Relaxed structures from a DFT study of interstitial Au in GeO2 (P42/mnm)

They can include metastable forms and reference structures, such as a clean host or a free molecule. Learned potentials proposed many of the starting structures, and made any amorphous part.

A periodic cell (AuGe78O156, charge +4, atomic moments summing to 0.9 μB), relaxed in r2SCAN with forces of up to 0.13 eV/Å left:
235
Lattice="0 13.235 2.8701 -13.235 0 2.8701 8.8233 4.4117 11.4803" pbc="T T T"
O -0.88 0.879 1.448
Ge -2.224 2.283 1.425
O -0.89 5.294 1.44
O -5.315 0.854 1.46
O 1.337 1.416 2.844
O -3.043 1.401 2.865
O -7.474 1.502 2.869
O -5.73 3.111 2.869
O -1.344 3.086 2.865
Ge -4.388 4.449 2.871
Ge -0.027 4.452 2.889
O -3.067 5.771 2.869
O 1.336 5.765 2.876
O -1.362 7.459 2.87
Ge -0.044 8.771 2.869
O -3.088 10.151 2.875
O -1.423 11.82 2.88
Ge -6.59 10.836 4.225
O 0.908 12.422 4.2
O -9.701 0.998 4.341
Ge -2.19 2.242 4.32
Ge 2.188 2.229 4.331
Ge -6.572 2.338 4.348
O -12.408 3.633 4.305
O -7.956 3.597 4.309
O -3.546 3.566 4.306
O 0.844 3.566 4.307
O -9.674 5.292 4.316
O -5.254 5.269 4.316
O -0.87 5.274 4.325
Ge -11.044 6.611 4.303
Ge -6.574 6.604 4.309
Ge -2.203 6.603 4.313
Ge 2.198 6.598 4.318
O -7.921 7.928 4.291
O -3.534 7.951 4.295
O 0.857 7.957 4.311
O -9.645 9.556 4.292
O -5.219 9.654 4.329
O -0.87 9.663 4.307
Ge -2.242 10.967 4.331
O -3.59 12.359 4.326
Ge -11.017 2.447 4.375
O -7.488 1.373 5.7
O 3.065 3.074 5.748
O -7.442 5.768 5.749
O -10.171 7.448 5.744
O -1.355 7.465 5.746
Ge -8.78 8.703 5.742
Ge -4.359 8.749 5.748
Ge -0.025 8.784 5.748
O -11.92 10.106 5.74
O -7.46 10.126 5.741
O -9.986 11.52 5.738
O -1.328 11.896 5.704
O -5.931 11.984 5.738
Ge -7.483 13.016 5.739
Au -10.786 13.258 5.74
Ge -4.31 13.324 5.739
O -10.157 3.147 5.802
O -5.731 3.086 5.778
O -1.346 3.069 5.754
Ge -4.375 4.426 5.756
Ge 0.004 4.409 5.757
Ge -8.789 4.47 5.764
O 1.342 5.749 5.751
O -3.059 5.764 5.751
O -5.732 7.466 5.75
O 3.057 7.451 5.754
O -3.068 10.157 5.763
O 1.313 10.156 5.755
Ge 0.014 13.288 5.754
O -3.582 12.372 7.146
O 0.871 12.404 7.146
O -5.321 14.088 7.144
Ge -6.629 2.204 7.187
O 0.858 3.549 7.187
O -7.95 3.566 7.183
O -3.537 3.553 7.187
O 5.286 3.557 7.193
O -9.659 5.295 7.197
O -5.247 5.266 7.19
O -0.857 5.261 7.19
O 3.556 5.266 7.189
Ge -6.575 6.594 7.199
Ge -2.185 6.599 7.19
Ge 2.198 6.6 7.188
O -7.922 7.927 7.194
O -3.529 7.948 7.196
O 0.854 7.954 7.18
O -9.646 9.557 7.187
O -5.222 9.655 7.158
O -0.858 9.682 7.169
O 3.542 9.674 7.155
Ge -10.991 10.783 7.209
Ge -2.181 11.031 7.173
Ge 2.211 11.04 7.17
O -0.864 14.112 7.167
Ge -6.589 10.84 7.255
O -7.964 12.295 7.252
O -10.195 11.87 8.541
O -5.742 3.059 8.618
O -1.343 3.054 8.621
O 3.059 3.069 8.615
Ge -8.813 4.414 8.627
Ge -4.4 4.401 8.621
Ge -0.001 4.396 8.62
Ge 4.409 4.411 8.62
O 1.336 5.746 8.626
O -7.455 5.752 8.628
O -3.065 5.754 8.619
O 5.759 5.756 8.627
O -5.742 7.481 8.626
O -1.342 7.476 8.615
O 3.058 7.468 8.615
Ge -8.814 8.737 8.644
Ge -4.377 8.809 8.628
Ge 0.007 8.829 8.606
Ge 4.385 8.835 8.607
O -3.065 10.185 8.6
O 1.346 10.189 8.591
O -5.763 11.854 8.592
O -1.356 11.912 8.589
O 3.064 11.905 8.587
Ge -4.424 13.234 8.603
Ge -0.004 13.247 8.604
Ge -8.871 13.273 8.608
Ge 4.406 13.254 8.6
O -3.082 14.588 8.59
O 1.334 14.593 8.61
O -7.49 10.111 8.65
Ge -2.215 6.623 10.03
Ge 2.189 6.614 10.039
Ge 6.569 6.661 10.042
O 0.868 7.98 10.044
O 5.258 7.991 10.045
O -5.28 9.694 10.027
O -0.844 9.719 10.023
O 3.543 9.705 10.03
Ge -2.209 11.045 10.034
Ge 2.202 11.053 10.024
O -7.989 12.395 10.012
O -3.564 12.386 10.031
O 0.852 12.387 10.03
O 5.257 12.391 10.031
O -9.709 14.109 10.036
O -5.293 14.088 10.026
O -0.872 14.097 10.036
O 3.541 14.102 10.034
Ge -2.214 15.432 10.046
Ge 2.203 15.446 10.046
O 0.84 3.549 10.079
O -3.528 3.566 10.077
O -5.261 5.269 10.055
O -0.882 5.264 10.053
O 3.537 5.258 10.067
Ge -6.608 6.612 10.058
O -7.968 7.94 10.077
O -3.55 7.975 10.062
Ge -6.635 11.048 10.057
O -1.326 7.547 11.421
O 3.086 7.5 11.444
Ge -4.397 4.449 11.473
Ge -0.045 4.436 11.481
Ge 4.389 4.399 11.485
O -3.07 5.816 11.513
O 1.336 5.777 11.521
O 5.763 5.755 11.498
O -5.756 7.478 11.49
O 7.481 7.489 11.468
Ge -4.448 8.867 11.463
Ge 0.027 8.889 11.456
Ge 4.409 8.874 11.464
O -7.499 10.185 11.469
O -3.074 10.183 11.463
O 1.368 10.188 11.465
O 5.747 10.188 11.469
O -5.778 11.907 11.47
O -1.361 11.903 11.468
O 3.066 11.899 11.464
O 7.457 11.886 11.472
Ge -4.42 13.242 11.472
Ge -0.012 13.241 11.465
Ge 4.392 13.242 11.463
O -7.484 14.593 11.479
O -3.077 14.59 11.484
O 1.336 14.584 11.476
O 5.749 14.583 11.458
Ge -2.194 6.857 12.846
O -5.291 5.282 12.91
O -0.875 5.4 12.882
Ge 2.247 6.751 12.873
O -3.581 8.047 12.909
O 0.864 8.01 12.908
O 5.259 7.993 12.901
O -5.306 9.712 12.899
O -0.856 9.707 12.898
O 3.554 9.695 12.91
Ge -2.224 11.039 12.896
Ge 2.226 11.043 12.899
Ge 6.596 11.04 12.905
Ge -6.649 11.054 12.9
O -3.57 12.375 12.906
O 0.857 12.351 12.881
O 5.273 12.382 12.893
O -5.281 14.096 12.912
O -0.863 14.08 12.924
O 3.554 14.092 12.911
O 7.948 14.079 12.917
Ge -2.197 15.438 12.911
Ge 2.199 15.439 12.893
Ge 6.571 15.393 12.893
Ge -6.603 15.455 12.918
O 5.266 16.782 12.929
O -1.34 7.576 14.35
Ge -4.461 8.9 14.343
Ge 0.024 8.897 14.346
O -3.078 10.184 14.342
O 1.375 10.189 14.344
O -1.353 11.863 14.341
O 3.081 11.892 14.346
Ge 0.009 13.149 14.313
Ge -4.452 13.206 14.339
Ge 4.426 13.207 14.328
O 1.344 14.51 14.308
O -3.096 14.559 14.33
O -3.116 5.983 14.351
O -5.721 16.295 14.391
O -1.367 16.271 14.416
O 3.063 16.252 14.361
Ge 8.522 17.604 14.354
Ge -2.17 15.191 15.748
O 0.864 16.7 15.707
O -3.56 12.373 15.777
O -3.503 16.825 15.893

A periodic cell (AuGe32O64, charge +4, atomic moments summing to 0.9 μB), relaxed in r2SCAN with forces of up to 0.54 eV/Å left:
97
Lattice="0 8.8233 -5.7402 8.8233 0 -5.7402 -8.8233 0 -5.7402" pbc="T T T"
O 0.868 7.931 -15.762
O 1.235 5.729 -14.402
O -1.334 7.447 -14.339
O 0.662 3.447 -12.916
Au 2.201 4.61 -12.921
O -0.917 5.234 -12.917
Ge -2.231 6.579 -12.918
Ge 2.458 7.788 -12.92
O -3.533 7.912 -12.917
O 0.755 7.955 -12.919
O 5.298 7.964 -12.917
O -1.385 3.03 -11.463
O -3.056 5.729 -11.459
O 1.274 5.705 -11.472
O -5.736 7.421 -11.464
O -1.33 7.447 -11.501
Ge -4.371 8.744 -11.474
Ge -0.172 4.389 -11.421
O 3.169 7.468 -11.368
O -0.858 0.848 -10.08
O -3.539 3.495 -10.061
O 0.839 3.509 -10.06
O 3.576 5.202 -10.094
Ge -6.633 6.537 -10.067
Ge -2.157 6.621 -10.067
O -3.481 7.943 -10.066
O 0.871 7.921 -10.081
Ge -2.195 2.167 -10.019
Ge 2.201 2.185 -10.026
O 5.293 3.495 -10.025
O -5.25 5.207 -9.998
O -0.871 5.262 -10.005
Ge 2.202 6.534 -10.033
Ge 6.66 6.62 -10.032
O 5.336 7.948 -10.031
Ge -0.076 0.01 -8.653
Ge 8.65 4.399 -8.679
O -5.653 7.459 -8.727
O -3.053 1.304 -8.606
O 1.357 1.29 -8.6
O 5.773 1.352 -8.598
O -1.337 3.04 -8.611
O 3.085 3.006 -8.598
Ge -4.168 4.436 -8.647
Ge 0.011 4.382 -8.605
Ge 4.421 4.388 -8.601
O 1.364 5.71 -8.607
O 5.765 5.731 -8.634
O -2.961 5.783 -8.621
O 3.088 7.423 -8.635
O -1.312 7.481 -8.62
Ge 4.452 8.747 -8.619
Ge 0.024 8.768 -8.609
O -5.796 3.111 -8.487
O 3.432 0.64 -7.177
O -5.201 0.751 -7.178
O -0.864 0.841 -7.178
Ge -6.555 1.884 -7.164
Ge -2.179 2.158 -7.177
Ge 2.148 2.246 -7.176
Ge 6.641 2.19 -7.179
O -3.49 3.512 -7.177
O 0.848 3.527 -7.178
O 5.277 3.521 -7.174
O 3.558 5.231 -7.177
O -0.832 5.254 -7.18
O -4.906 5.446 -7.172
Ge -2.117 6.635 -7.177
Ge 2.234 6.584 -7.18
O 0.906 7.95 -7.178
O 1.358 1.288 -5.755
O 5.77 1.356 -5.756
O -5.765 3.05 -5.819
Ge 0.009 4.383 -5.756
O 1.362 5.709 -5.758
Ge -0.075 0.009 -5.705
Ge 4.561 0.023 -5.672
O -7.453 1.286 -5.713
O -3.051 1.303 -5.746
O -1.335 3.036 -5.744
O 3.08 3.01 -5.747
Ge -4.173 4.421 -5.7
Ge 4.417 4.393 -5.746
O -2.968 5.779 -5.735
O -1.316 7.481 -5.736
Ge 0.016 8.773 -5.747
O -0.885 5.254 -4.361
O -0.849 0.847 -4.273
O -5.225 0.86 -4.326
O 3.599 0.879 -4.278
Ge -2.191 2.164 -4.333
Ge 2.189 2.188 -4.327
O 0.836 3.509 -4.296
Ge -4.258 0.015 -2.943
O 1.381 1.292 -2.893
O -1.381 3.031 -2.891
O -0.819 0.854 -1.439

A periodic cell (AuGe78O156, charge +4, atomic moments summing to 0.9 μB), relaxed in r2SCAN with forces of up to 0.13 eV/Å left:
235
Lattice="0 13.235 2.8701 -13.235 0 2.8701 8.8233 4.4117 11.4803" pbc="T T T"
O -0.808 0.857 1.42
Ge -2.186 2.187 1.43
O -0.782 5.193 1.425
O -5.291 0.889 1.47
O -3.053 1.335 2.846
O -1.375 7.503 2.777
O -7.473 1.362 2.882
O 1.353 1.351 2.875
O -10.153 3.077 2.886
O -5.774 3.062 2.871
O -1.34 3.061 2.857
Ge -8.803 4.393 2.882
Ge -4.446 4.368 2.873
Ge 0.057 4.363 2.892
O -7.487 5.733 2.885
O -3.081 5.738 2.877
Ge -4.648 8.841 2.94
Ge 0.256 8.856 2.905
O -3.183 10.149 2.89
O -1.259 11.894 2.946
O -0.834 9.665 4.231
O -9.672 0.866 4.316
Ge -10.987 2.211 4.334
Ge -6.603 2.194 4.325
Ge -2.207 2.204 4.297
Ge 2.215 2.192 4.315
O -12.345 3.526 4.303
O -7.95 3.535 4.319
O -3.558 3.543 4.292
O 0.864 3.552 4.326
O -9.649 5.248 4.32
O -5.268 5.264 4.3
O -0.86 5.307 4.259
Ge -10.961 6.566 4.313
Ge -6.638 6.58 4.336
Ge -2.247 6.635 4.315
Ge 2.254 6.578 4.312
O 0.886 7.936 4.324
O -7.959 7.95 4.317
O -3.614 7.961 4.277
O -9.645 9.68 4.314
Ge -2.232 10.99 4.305
Ge -6.67 11.067 4.329
O -3.573 12.369 4.261
O 0.935 12.373 4.347
O -5.34 9.706 4.365
O -1.356 3.079 5.722
O 3.06 3.07 5.746
Ge -4.412 4.401 5.736
Ge -0.026 4.441 5.725
O -11.864 5.741 5.741
O -3.076 5.761 5.73
O 1.341 5.768 5.728
O -5.763 7.461 5.749
O -1.378 7.507 5.71
O 3.075 7.478 5.74
Ge -0.012 8.839 5.73
O -3.071 10.151 5.73
O 1.356 10.173 5.723
O -5.766 11.902 5.746
O -1.354 11.873 5.708
Ge -4.405 13.223 5.749
O -10.159 3.068 5.764
O -5.749 3.059 5.752
Ge -8.794 4.384 5.758
O -7.469 5.737 5.767
O -10.154 7.471 5.752
Ge -8.794 8.809 5.758
Ge -4.427 8.808 5.764
O -11.757 10.207 5.753
O -7.493 10.19 5.761
O -10.124 11.929 5.757
Ge -0.001 13.23 5.758
Ge -13.036 13.26 5.82
Ge -8.791 13.266 5.755
O 3.534 5.3 7.142
Ge -6.6 2.199 7.19
Ge -2.207 2.204 7.157
O -7.947 3.532 7.2
O 5.258 3.546 7.225
O -3.551 3.551 7.171
O 0.836 3.592 7.16
O -9.649 5.255 7.186
O -5.269 5.259 7.177
O -0.874 5.303 7.155
Ge -6.606 6.608 7.197
Ge -2.223 6.629 7.164
Ge 2.176 6.653 7.156
O -7.945 7.949 7.193
O -3.564 7.964 7.182
O 0.833 7.978 7.158
O -9.646 9.672 7.191
O -5.275 9.68 7.186
O -0.867 9.698 7.152
O 3.55 9.681 7.166
Ge -10.933 11.034 7.21
Ge -6.613 11.034 7.191
Ge -2.212 11.033 7.17
Ge 2.198 11.028 7.171
O -7.949 12.391 7.188
O -3.552 12.371 7.17
O 0.851 12.373 7.176
O -5.255 14.095 7.178
O -0.873 14.085 7.166
O -5.751 3.044 8.647
O -1.32 3.074 8.576
O 3.022 3.078 8.604
Ge -8.805 4.393 8.617
Ge -4.409 4.41 8.592
Ge -0.017 4.454 8.59
Ge 4.28 4.463 8.57
O -7.45 5.735 8.641
O 5.775 5.711 8.649
O -3.066 5.77 8.607
O 1.337 5.779 8.593
O -5.751 7.469 8.633
O -1.36 7.502 8.587
O 3.051 7.489 8.602
Ge -8.795 8.809 8.625
Ge -4.415 8.832 8.622
Ge -0.023 8.841 8.594
Ge 4.377 8.847 8.599
O -7.465 10.168 8.626
O -3.071 10.173 8.608
O 1.335 10.162 8.593
O -10.136 11.89 8.637
O -5.749 11.89 8.624
O -1.358 11.89 8.602
O 3.054 11.875 8.609
Ge -8.799 13.244 8.62
Ge -4.407 13.234 8.616
Ge -0.018 13.235 8.606
Ge 4.401 13.217 8.595
O -7.459 14.578 8.627
O -3.064 14.579 8.602
O 1.313 14.596 8.597
O -3.478 3.551 10.004
O 0.839 3.594 10.033
O -0.87 5.303 10.034
O 3.505 5.31 10.044
Ge -2.202 6.66 10.017
Ge 2.161 6.658 10.029
Ge 6.532 6.729 10.05
O 0.838 7.98 10.03
O -0.867 9.692 10.035
Ge -2.212 11.036 10.039
Ge 2.162 11.018 10.023
O 0.847 12.376 10.036
O -9.674 14.091 10.048
O -0.869 14.09 10.04
O 3.469 14.109 9.981
Ge 2.135 15.481 10.024
O -5.222 5.269 10.065
Ge -6.6 6.607 10.061
O -7.955 7.952 10.078
O -3.563 7.974 10.059
O 5.223 7.997 10.053
O -5.278 9.685 10.068
O 3.534 9.697 10.052
Ge -6.614 11.034 10.052
O -7.953 12.374 10.055
O -3.559 12.376 10.058
O 5.208 12.371 10.078
O -5.26 14.095 10.062
Ge -4.215 4.437 11.402
Ge 4.171 13.263 11.413
O 5.612 14.577 11.433
Ge 0.007 4.463 11.472
Ge 4.279 4.463 11.521
O 5.768 5.718 11.454
O -3.037 5.808 11.498
O 1.345 5.778 11.477
O 7.503 7.441 11.459
O -5.743 7.453 11.517
O -1.336 7.496 11.462
O 3.042 7.477 11.483
Ge -0.009 8.834 11.467
Ge 4.339 8.817 11.491
Ge -4.408 8.857 11.489
O -7.484 10.173 11.491
O -3.057 10.174 11.487
O 1.33 10.152 11.472
O 5.748 10.161 11.475
O -5.771 11.906 11.515
O -1.341 11.88 11.479
O 2.99 11.867 11.479
Ge -4.406 13.245 11.484
Ge -0.008 13.228 11.47
O -7.47 14.555 11.492
O -3.047 14.584 11.491
O 1.321 14.595 11.465
O 7.428 11.964 11.607
O -5.358 5.102 12.918
O -0.847 5.296 12.921
Ge 2.174 6.637 12.924
Ge -2.133 6.662 12.911
O -3.53 7.964 12.895
O 0.847 7.964 12.909
O 5.282 7.976 12.895
O -0.844 9.667 12.923
O 3.544 9.696 12.926
Ge 6.674 10.727 12.923
Ge -2.16 10.999 12.912
Ge 2.142 10.994 12.92
Ge -6.666 11.051 12.904
O -3.526 12.343 12.903
O 5.043 12.339 12.917
O 0.853 12.37 12.914
Au 6.6 13.482 12.915
O -0.83 14.093 12.913
O 3.449 14.111 12.919
Ge -6.642 15.396 12.918
Ge -2.116 15.455 12.876
Ge 2.13 15.478 12.912
O 5.116 16.796 12.918
Ge 6.84 16.793 12.915
O -5.27 9.712 12.961
O -5.238 14.074 12.987
O -3.034 5.808 14.33
Ge -4.338 8.786 14.328
Ge -4.152 13.277 14.32
O -2.931 14.623 14.339
O -5.667 16.299 14.278
O -1.307 16.346 14.336
O -3.035 10.157 14.355
O -1.333 11.883 14.352
O 2.991 11.864 14.36
Ge 0.017 13.222 14.356
O 1.329 14.598 14.364
O 3.021 16.316 14.352
O -3.477 12.34 15.786
O -4.895 14.274 15.79
Ge -2.076 15.481 15.788
O -3.496 16.806 15.786
O 0.854 16.825 15.784

A periodic cell (AuGe78O156, charge +5), relaxed in r2SCAN:
235
Lattice="0 13.235 2.8701 -13.235 0 2.8701 8.8233 4.4117 11.4803" pbc="T T T"
O -5.272 0.869 1.424
O -0.884 0.883 1.416
Ge -2.229 2.215 1.425
O -0.864 5.263 1.435
O 1.329 1.339 2.835
Ge -0.044 8.859 2.848
O -7.47 1.339 2.878
O -3.071 1.342 2.859
O -10.16 3.074 2.878
O -5.755 3.063 2.875
O -1.368 3.052 2.869
Ge -8.81 4.405 2.866
Ge -4.418 4.415 2.872
Ge -0.048 4.367 2.859
O -7.468 5.748 2.877
O -3.063 5.753 2.876
O -1.349 7.481 2.871
Ge 1.948 6.639 4.222
O -9.672 0.872 4.318
Ge 2.129 2.138 4.269
Ge -11.021 2.222 4.295
Ge -6.598 2.191 4.302
Ge -2.224 2.187 4.297
O -12.386 3.539 4.306
O -3.544 3.537 4.287
O 0.844 3.545 4.308
O -7.944 3.552 4.311
O -9.647 5.29 4.334
O -5.261 5.265 4.328
O -0.835 5.284 4.307
Ge -11.023 6.612 4.282
Ge -6.602 6.606 4.284
Ge -2.214 6.625 4.302
O -7.982 7.928 4.313
O -3.552 7.972 4.301
O 0.79 8.01 4.312
O -9.688 9.676 4.28
O -5.26 9.695 4.296
O -0.875 9.726 4.288
Ge -6.622 11.015 4.286
Ge -2.227 11.064 4.283
O -3.565 12.387 4.292
O 0.806 12.409 4.306
O -5.734 3.048 5.745
O -1.368 3.041 5.738
O 2.942 2.992 5.736
Ge -8.784 4.401 5.711
Ge -4.356 4.368 5.718
Ge -0.058 4.357 5.739
O -11.889 5.695 5.704
O -3.043 5.745 5.739
O 1.346 5.777 5.742
O -5.747 7.519 5.712
O -1.359 7.495 5.741
O 2.945 7.577 5.741
Ge -8.851 8.828 5.661
Ge -4.372 8.867 5.725
Ge -0.083 8.896 5.738
O -11.89 10.172 5.746
O -3.049 10.185 5.732
O 1.367 10.162 5.738
O -10.202 11.921 5.736
O -5.757 11.9 5.7
O -1.368 11.909 5.728
Ge -8.823 13.244 5.739
Ge -4.41 13.255 5.725
Ge -0.066 13.267 5.726
O -10.183 3.107 5.784
O -7.433 5.77 5.798
O -10.205 7.456 5.792
O -7.447 10.105 5.764
O 3.649 5.339 7.018
O -9.688 9.815 7.037
O -7.929 3.498 7.126
Ge -6.345 6.568 7.118
Ge -6.563 11.088 7.123
Ge -6.531 2.131 7.163
O -3.52 3.503 7.16
O 0.846 3.541 7.169
O 5.302 3.503 7.218
O -5.169 5.215 7.182
O -0.832 5.279 7.176
Ge -2.203 6.619 7.175
O -8.076 7.79 7.237
O -3.57 7.955 7.171
O 0.79 8.012 7.17
O -5.253 9.699 7.172
O -0.873 9.725 7.186
Ge -11.114 11.127 7.165
Ge -2.217 11.061 7.166
Ge 2.117 11.121 7.183
O -7.973 12.356 7.171
O -3.57 12.366 7.161
O 0.807 12.406 7.156
O -5.266 14.078 7.176
O -0.876 14.107 7.175
O -9.58 5.335 7.333
Ge 1.948 6.638 7.263
O 3.545 9.817 7.314
O 5.793 5.776 8.547
O -1.358 3.036 8.611
O -5.742 3.052 8.61
O 3.049 3.112 8.56
Ge -8.816 3.894 8.606
Ge -4.307 4.326 8.611
Ge -0.042 4.357 8.623
Ge 4.442 4.407 8.632
O -7.276 5.657 8.608
O -3.037 5.735 8.608
Ge -8.836 6.485 8.611
O -5.749 7.502 8.607
O -1.355 7.486 8.61
O 3.021 7.463 8.564
Ge -4.359 8.873 8.609
Ge -0.042 8.86 8.635
Au -8.855 9.055 8.612
O -7.359 10.225 8.612
O -3.039 10.179 8.609
O 1.335 10.181 8.607
O -10.18 11.887 8.613
O -5.758 11.892 8.612
O -1.36 11.9 8.61
O 3.021 11.923 8.62
Ge -8.814 13.242 8.61
Ge -4.385 13.227 8.602
Ge -0.039 13.23 8.616
Ge 4.4 13.224 8.614
O 1.311 14.547 8.606
O -7.447 14.56 8.613
O -3.062 14.559 8.608
O 1.338 5.7 8.651
Ge 4.375 8.832 8.693
O 0.853 3.532 10.047
O -5.17 5.218 10.034
O -0.856 5.257 10.048
O 3.573 5.298 10.01
O -8.078 7.79 9.986
O -3.568 7.948 10.043
O 5.239 7.936 10.042
O 0.856 7.963 10.032
O -5.252 9.694 10.048
O -3.551 12.348 10.041
O 0.841 12.372 10.044
O 5.265 12.36 10.033
O -9.684 14.1 10.043
O 3.556 14.108 10.045
Ge -2.196 15.394 10.049
O -3.519 3.504 10.062
Ge -6.347 6.57 10.097
Ge -2.191 6.609 10.05
Ge 2.198 6.62 10.077
Ge 6.617 6.614 10.058
O -0.858 9.693 10.065
O 3.532 9.685 10.071
Ge -2.192 11.034 10.052
Ge 2.183 11.044 10.059
Ge -6.558 11.081 10.098
O -7.966 12.365 10.056
O -5.241 14.045 10.06
O -0.855 14.086 10.058
Ge 2.132 15.369 10.075
Ge -4.356 4.372 11.499
Ge 0.001 4.397 11.487
Ge 4.401 4.418 11.477
Ge 8.8 4.448 11.467
O -3.052 5.749 11.482
O 1.357 5.743 11.484
O 5.746 5.76 11.465
O -5.756 7.523 11.503
O -1.343 7.477 11.479
O 3.062 7.48 11.483
O 7.459 7.484 11.472
Ge 0.009 8.814 11.489
Ge 4.403 8.824 11.508
Ge -4.366 8.853 11.491
O -7.452 10.109 11.459
O -3.043 10.169 11.481
O 1.347 10.164 11.484
O 5.752 10.155 11.481
O -5.748 11.889 11.52
O -1.348 11.884 11.488
O 3.06 11.893 11.479
Ge -4.355 13.198 11.493
Ge -0.007 13.204 11.487
Ge 4.417 13.227 11.479
O -7.492 14.617 11.479
O -3.051 14.554 11.489
O 1.338 14.565 11.509
O 5.78 14.566 11.472
O -5.271 5.279 12.882
O -0.846 5.275 12.914
Ge -2.195 6.617 12.915
Ge 2.204 6.614 12.925
O -3.546 7.962 12.917
O 0.865 7.956 12.918
O 5.261 7.963 12.919
O -5.257 9.685 12.918
O -0.845 9.676 12.923
O 3.55 9.685 12.926
Ge -6.618 11.007 12.936
Ge -2.185 11.01 12.923
Ge 2.212 11.027 12.913
Ge 6.613 11.025 12.921
O -3.531 12.346 12.932
O 0.861 12.357 12.915
O 5.265 12.37 12.914
O -5.231 14.055 12.912
O -0.85 14.074 12.915
O 3.564 14.113 12.9
O 7.968 14.098 12.894
Ge -6.531 15.364 12.927
Ge -2.183 15.397 12.931
Ge 6.622 15.44 12.908
Ge 2.219 15.45 12.915
O 5.276 16.797 12.906
O -3.058 5.762 14.347
Ge 0.016 13.224 14.33
Ge 4.415 13.242 14.34
O 1.359 14.562 14.346
O 5.76 14.591 14.337
O -5.745 16.298 14.341
O 3.058 16.314 14.338
O 7.468 16.32 14.332
Ge -4.411 8.817 14.351
O -3.046 10.152 14.357
O -5.761 11.878 14.358
O -1.332 11.88 14.358
O 3.06 11.896 14.351
Ge -4.391 13.199 14.36
O -3.058 14.56 14.363
O -1.344 16.285 14.356
O -3.548 12.362 15.812
Ge -2.212 15.445 15.784
O -3.555 16.782 15.807
O 0.85 16.761 15.796

A periodic cell (AuGe32O64, charge +5), relaxed in r2SCAN with forces of up to 0.25 eV/Å left:
97
Lattice="0 8.8233 -5.7402 8.8233 0 -5.7402 -8.8233 0 -5.7402" pbc="T T T"
O 0.905 7.967 -15.799
O -1.381 7.508 -14.511
O 3.068 7.506 -14.34
O -0.819 5.337 -12.97
O -3.553 7.989 -12.989
O 0.873 3.548 -12.906
Ge -2.234 6.614 -12.881
Ge 2.211 6.564 -12.949
O 0.852 7.895 -12.907
O 5.269 7.99 -12.863
O -1.32 3.128 -11.553
Ge 4.163 8.777 -11.554
Ge 0.045 4.467 -11.499
O 1.369 5.729 -11.499
O -3.067 5.751 -11.489
O 2.983 7.444 -11.501
O -5.754 7.506 -11.515
O -1.367 7.497 -11.504
Ge 0.007 8.812 -11.48
O 7.437 7.505 -11.339
O -0.58 1.04 -10.057
Ge 2.274 2.262 -10.055
Ge -2.172 2.688 -10.059
O 0.846 3.541 -10.056
O -3.631 3.62 -10.057
O 5.334 3.571 -10.057
O -5.251 5.307 -10.057
O -0.882 5.252 -10.058
O 3.605 5.281 -10.057
Ge 6.619 6.129 -10.058
Ge -6.555 6.616 -10.058
Ge -2.211 6.628 -10.057
Ge 2.175 6.559 -10.059
O 5.031 7.779 -10.055
O 0.841 7.926 -10.058
O -3.551 7.953 -10.056
Au 6.639 8.821 -10.058
O -2.989 1.311 -8.773
Ge 0.286 0.044 -8.56
O 1.468 1.376 -8.613
O -5.757 3.081 -8.643
O -1.327 3.133 -8.563
O 3.083 3.092 -8.616
Ge -8.744 4.37 -8.601
Ge 4.407 4.353 -8.615
Ge -4.452 4.452 -8.601
Ge 0.044 4.468 -8.615
O -7.439 5.741 -8.642
O -3.066 5.75 -8.626
O 1.37 5.73 -8.617
O 5.773 5.691 -8.562
O 2.981 7.443 -8.613
O -1.367 7.497 -8.611
Ge 0.008 8.811 -8.636
Ge 4.164 8.776 -8.558
O -0.818 0.833 -7.251
O -5.225 0.926 -7.165
O 3.599 0.926 -7.207
Ge 6.685 2.207 -7.233
Ge -6.582 2.259 -7.211
Ge 2.239 2.258 -7.165
O -3.557 3.481 -7.231
O 0.872 3.547 -7.209
O -5.246 5.274 -7.166
O 3.578 5.272 -7.209
Ge -2.236 6.614 -7.234
Ge 2.211 6.563 -7.164
O 0.851 7.895 -7.207
Ge -2.137 2.209 -7.141
O 5.271 3.483 -7.143
O -0.817 5.34 -7.144
Ge -8.536 0.048 -5.815
O -3.005 1.325 -5.764
O 1.383 1.316 -5.774
O -7.355 1.379 -5.761
O -5.742 3.092 -5.757
Ge -4.419 4.354 -5.76
Ge 0.08 4.37 -5.773
Ge 4.372 4.452 -5.773
O -3.049 5.687 -5.814
Ge -4.38 0.011 -5.738
O -1.307 3.073 -5.749
O 3.066 3.08 -5.733
O 1.385 5.74 -5.731
O 5.832 1.313 -5.599
O -5.214 0.896 -4.317
O -0.821 0.869 -4.317
O 3.547 0.853 -4.316
Ge -2.161 2.193 -4.317
Ge 2.183 2.206 -4.317
O 0.878 3.514 -4.317
O -0.742 5.202 -4.317
Ge -4.381 0.011 -2.895
O -3.006 1.325 -2.87
O 1.382 1.316 -2.86
O -1.306 3.071 -2.885
O -0.82 0.83 -1.384
